First-principles data

revPBE+D3(BJ) run on Ag3Cl2Br (P-6m2, no. 187) finished: volume = 21.9 Å^3/atom
DFT (PBEsol) run on Sr2ZrSnO6 (Fm-3m, no. 225), in the unit cell of Ba2ZrSnO6 finished: incompressibility = 135 GPa
GFN1-xTB (tight binding) run on ordered GaP0.75Sb0.25 (Amm2, no. 38) finished: incompressibility = 65 GPa
DFT (r2SCAN) run on WTi3Si3Ge (Pm, no. 6), (001)-plane biaxial strain: -1.2% finished: lattice constant a = 4.834 angstrom, b-axis lattice constant = 2.982 angstrom, c lattice constant = 8.216 angstrom, density = 6.791 g/cm³, mean nearest-neighbour (NN) spacing = 2.619 angstrom, shortest bond length from Si to its first coordination sphere = 2.591 angstrom
PET-OMat-S (machine-learned potential) run on MgZn2PSb (P4mm, no. 99) finished: elastic stiffness coefficient c11 = 67.67 GPa, elastic stiffness coefficient c12 = 19.22 GPa, elastic stiffness coefficient c13 = 24.87 GPa, elastic stiffness coefficient c33 = 62.78 GPa, elastic stiffness coefficient c44 = -39.21 GPa
MACE-MPA-0+D3(BJ) (machine-learned potential) run on In3Ga4As3Sb4 (R3m, no. 160), -1.5% uniaxial strain parallel to [0001] finished: strain-induced change in total energy = 1.716 meV per atom, uniaxial stress (+ tensile, − compressive) = -1.278 GPa
GFN1-xTB (tight binding) run on beta-SiC, +3% uniaxial strain parallel to [110] finished: lowest optical phonon frequency at Γ (imaginary shown as negative) = 649.4 cm-1
DFT (r2SCAN) run on Ti4Pt3NiGe4 (R3m, no. 160), +3% biaxial strain in (0001), no Poisson relaxation finished: mean nearest-neighbour (NN) spacing = 2.555 angstrom, shortest bond length from Ni to its first coordination sphere = 2.436 angstrom, d_max from Ni to its first coordination shell = 2.582 angstrom
DFT (PBEsol) run on ordered Sn0.5Ge0.5Te, 2D form (remark: doubtful) finished: E_vac − E_VBM = 3.95 eV
PET-OMAD-S (machine-learned potential) run on ordered LiTa0.5Nb0.5O3 (R-3, no. 148), (0001)-plane biaxial strain: -2.4% finished: strain-induced change in total energy = 9.092 meV per atom, average of the two in-plane principal stresses (tension taken as positive) = -5.941 GPa
PET-OMat-S (machine-learned potential) run on ordered NaCl0.8Br0.2 (I4/mmm, no. 139), in the unit cell of Ag5Cl4Br finished: lowest optical phonon frequency at Γ (imaginary shown as negative) = 44.59 cm-1
MACE-MPA-0 (machine-learned potential) run on ordered In0.25Ga0.5Al0.25Sb (R3m, no. 160) (remark: without LO-TO splitting) finished: highest-frequency Γ mode without LO–TO splitting = 287 cm-1
PBE+U run on GdCu4Al8 (I4/mmm, no. 139) finished: magnetization M = 0.00 Bohr magnetons per atom
SevenNet-0 (machine-learned potential) run on KBiTi2O6 (Fm-3m, no. 225) finished: volume = 12.1 Å^3/atom
DFT (PBEsol) run on In2GaAlO6 (R3), -2.25% uniaxial strain along [1-100], other dimensions held finished: theoretical band gap E_g = 2.25 eV
DFT-LDA run on α-GeSe (Pnma, no. 62), (100)-plane biaxial strain: -2.4% finished: strain-induced change in total energy = 9.957 meV per atom, average of the two in-plane principal stresses (tension taken as positive) = -3.111 GPa
revPBE run on half-Heusler YNiBi (F-43m, no. 216) finished: Voigt–Reuss–Hill shear modulus = 47.11 GPa, aggregate Young's modulus Y (VRH) = 117.1 GPa, elastic stiffness coefficient c11 = 155.3 GPa, elastic stiffness coefficient c12 = 36.21 GPa, elastic stiffness coefficient c44 = 40.25 GPa
PBE+U run on AgCrS2 (R3m), +2% biaxial strain in the (0001) plane finished: magnetization M = 0.75 Bohr magnetons per atom
PET-OMat-S (machine-learned potential) run on FeCoGeSi (P21, no. 4) finished: lowest optical phonon frequency at Γ (imaginary shown as negative) = 146.9 cm-1
DFT (PBEsol) run on ZrPtSi (F-43m, no. 216) (remark: without LO-TO splitting) finished: highest-frequency Γ mode without LO–TO splitting = 266 cm-1
DFT-LDA run on CuAu-I-type PtMn (remark: doubtful: the run may have ended in a false, metastable or unconverged electronic or spin state) finished: density of states N(E) averaged over approximately E_F ± 0.4 eV = 0.671 states/eV per atom, maximum local spin moment = 3.298 Bohr magnetons [expt.: ordered moment 4.3 μB (for Mn, neutron diffraction)]
DFT (PBE) run on Nd2VCrO6 (P4/mmm) finished: volume = 11.5 Å^3/atom
PBEsol+D3(BJ) run on ordered In1.5Al0.5BN3 (Cm, no. 8) (remark: doubtful: it includes the strain energy of another functional's geometry) finished: formation energy = -0.17 eV/atom
PBE+D3(BJ) run on ordered MoS1.5Se0.5 (Pmn21, no. 31), (010)-plane biaxial strain: -3% finished: strain-induced change in total energy = 29.20 meV per atom, average of the two in-plane principal stresses (tension taken as positive) = -8.920 GPa
DFT (PBE) run on δ′-NbN (P63/mmc) finished: volume = 10.7 Å^3/atom [expt.: volume 10.55 Å³/atom (diffraction)]
DFT (PBEsol) run on Cd2ZnTe3 (Imm2, no. 44) finished: lattice constant a = 4.476 angstrom, b-axis lattice constant = 13.46 angstrom, c lattice constant = 6.364 angstrom, density = 5.832 g/cm³, mean nearest-neighbour (NN) spacing = 2.690 angstrom, shortest bond length from Zn to its first coordination sphere = 2.627 angstrom
PW91 run on PbZn3S4 (P3m1, no. 156) finished: reciprocal of the direction-averaged inverse hole effective mass = 0.615 mₑ
DFT (PBE) run on ordered K0.5Li0.5TaO3 (R3, no. 146) finished: theoretical band gap E_g = 2.90 eV
DFT (PBEsol) run on BaSc2TiO6 (Imm2, no. 44) finished: static relative permittivity = 20.9
r2SCAN+rVV10 run on SrMn2BiO6 (I4mm, no. 107) finished: magnetization M = 0.70 Bohr magnetons per atom
DFT (PBE) run on AlB3P4 (P-43m), +4.5% uniaxial strain along [111], other dimensions held finished: theoretical band gap E_g = 0.65 eV
PET-OMat-S+D3(BJ) (machine-learned potential) run on Sr2BiAsO6 (I4/m, no. 87), (001)-plane biaxial strain: -4.5% finished: strain-induced change in total energy = 45.29 meV per atom, average of the two in-plane principal stresses (tension taken as positive) = -12.41 GPa